Simulation summary

Formula; Symmetry; Case; Functional; Result; experimental value
Cu1 Pd4; I4/m; -; r2SCAN meta-GGA; formation energy -0.04 eV atom⁻¹; -
In1 Sc1 Zr2; P4/mmm; -; r2SCAN, from the optical spectrum; free-carrier plasma frequency ω_p 2.92 eV; -
La1 Mn1 O1 Sb1; P4/nmm; -; r2SCAN meta-GGA; computed band gap 0.72 eV; -
delta′-strontium metasilicate; P2_1/c; -; r2SCAN meta-GGA; formation energy -3.25 eV atom⁻¹; SrSiO3 (C2/c): formation enthalpy = -390.09 kcal/mol, or -3.3832 eV/atom (298 K)
Al1 Fe4 Si3; P4/mmm; -; r2SCAN meta-GGA; bulk modulus K 260 GPa; -
CrSbO4; Cmmm; -; r2SCAN+U; "r2SCAN+U BTE phonon MFP at 50% thermal conductivity accumulation at 300 K 94.1 nm; four-phonon contribution to the total scattering rate of heat-carrying phonons at 300 K (BTE, r2SCAN+U) 4.0 %"; -
kesterite CZTSe; I-4; -; HSE06 hybrid DFT; cell volume per atom 23.5 Å^3/atom; Cu2ZnSnSe4 (I-42m): volume = 22.93 Å³/atom (diffraction)
Na4FeO4; P-1; -; r2SCAN+U; cell volume per atom 13.2 Å^3/atom; volume = 13.48 Å³/atom (diffraction)
(101) Ga1 Li1 S4 Zn2 surface; I-42m; -; r2SCAN meta-GGA; surface energy γ 0.63 J/m²; -
defect chalcopyrite zinc aluminum telluride; -; temperature: 300, grain: 20; DFT (PBEsol); κ_lat,c (300 K, BTE, PBEsol) 4.71 W m-1 K-1; -
Chevrel LiMo6Se8; -; -; r2SCAN, from the Fermi surface; mean free-carrier plasma frequency ω_pl 1.32 eV; -
hexagonal Pd2Ge; P-62m; -; r2SCAN meta-GGA; "density 10.50 g cm⁻³; signed distance to the hull of all other phases (positive above) -65 meV/atom; crystal binding energy relative to isolated atoms 4.55 eV atom⁻¹; DOS at E_F 0.21 per eV per atom"; density = 10.69 g/cm³ (Fe2P type, X-ray density)
(10-14) N1 Pt1 Ti3 surface; R-3c; -; r2SCAN meta-GGA; work function Φ 2.83 eV; -
Li2 Mn1 Ni1 O8 P2; Pmc2_1; -; r2SCAN+U; "maximum on-site magnetic moment 4.22 Bohr magnetons; magnetization 0.24 T; FM stabilisation energy against the most favourable competing order -14 meV per magnetic atom"; -
orthorhombic indium monosulfide; Pnnm; -; r2SCAN+rVV10; "shear modulus μ 22 GPa; modulus of elasticity 54 GPa"; -
Cr1 Dy1 O6 Te1; P-31c; -; r2SCAN+U; bulk modulus K 166 GPa; -
H6 Mg2 Ru1; Fm-3m; -; r2SCAN with independent particles and HSE06's gap, at long wavelengths; "long-wavelength birefringence in the independent-particle approximation 0.000; static refractive index in the independent-particle approximation 2.18"; -
(120) Te4 Zr5 surface; I4/m; -; r2SCAN meta-GGA; work function Φ 3.53 eV; -
L12 Fe3Ga; -; double counting: fixed, bands: pbesol, kelvin: 600; PBEsol+DMFT at 600 K with a fixed double counting, paramagnetic, with an assumed rate for phonons; "electrical resistivity ρ of the paramagnetic phase at 600 K from DMFT 101 μΩ-cm; paramagnetic-state thermoelectric power at 600 K from dynamical mean-field theory -5 μV/K"; -
Ti3O; P-31c; -; r2SCAN meta-GGA; cell volume per atom 13.5 Å^3/atom; volume = 13.72 Å³/atom (diffraction)
Ca2LaGa4; Immm; -; r2SCAN meta-GGA; "smallest principal plasma frequency 1.61 eV; largest principal value of the plasma frequency tensor 3.51 eV; a-axis plasma frequency 3.03 eV; ħω_p,b 3.51 eV; ω_p (E ∥ c) 1.61 eV; root-mean-square band velocity at E_F 3.95 10⁵ m/s"; -
TlSe-type thallium indium disulfide; -; -; r2SCAN+rVV10; cell volume per atom 25.3 Å^3/atom; TlInS2 (P63/mmc): volume = 23.43 Å³/atom (diffraction)
stannite CuZn2GaSe4; -; -; r2SCAN meta-GGA; "phonon thermal conductivity κ_ph in the direction where it is highest, from the Boltzmann equation with r2SCAN at 300 K 9.93 W m-1 K-1; increase in κ_L from natural abundance to isotopically pure at 300 K in r2SCAN 1.7 %"; -
Ag1 In1 Se1 Te1; I2_12_12_1; -; r2SCAN+rVV10; formation energy -0.40 eV atom⁻¹; -
SrMg2As2; P-3m1; -; r2SCAN meta-GGA; bulk modulus K 52 GPa; -
sodium orthothioborate; C2/c; -; HSE06 hybrid DFT; computed band gap 3.63 eV; -
Pb3(AsO4)2; C2/c; -; strained cells' levels (r2SCAN, without spin-orbit coupling); electron deformation potential 1.6 eV; -
Cd3 O2 S1; Cc; -; derived from AMSET without the carriers' screening of phonons (r2SCAN's bands fitted to HSE06's, with spin-orbit coupling), and from the phonons' Boltzmann equation (r2SCAN); peak n-type ZT at 600 K with the lattice thermal conductivity scaled from 300 K 0.119; -
CZTS; I-4; -; r2SCAN meta-GGA; "r2SCAN-BTE κ_l ∥ a at 300 K 9.44 W m-1 K-1; component of the lattice thermal conductivity tensor along b at 300 K (DFT-r2SCAN, BTE) 9.44 W m-1 K-1; κ_L along c at 300 K (r2SCAN-BTE) 9.51 W m-1 K-1; phonon mean-free-path at a normalised accumulated thermal conductivity of 0.5 at 300 K (Peierls–Boltzmann equation, r²SCAN) 201.9 nm; κ_L (avg., isotopically pure, 300 K, r2SCAN-BTE) 9.56 W m-1 K-1; four-phonon scattering rate of heat-carrying phonons normalized to their total rate at 300 K (Boltzmann equation, r2SCAN functional) 16.8 %"; thermal conductivity = 5.1 W/(m K) (single crystal, 295 K, 3-omega method), thermal conductivity = 4.72 W/(m K) (300 K)
ScNi2; Fd-3m; (331) surface, no spin; r2SCAN meta-GGA; surface energy γ 2.08 J/m²; -
Al5 Cu2 Hf1; I4/mmm; -; r2SCAN meta-GGA; cell volume per atom 14.9 Å^3/atom; -
Al4 O11 Sc4; P1; -; r2SCAN+rVV10; net spin moment 0.00 μB/atom; -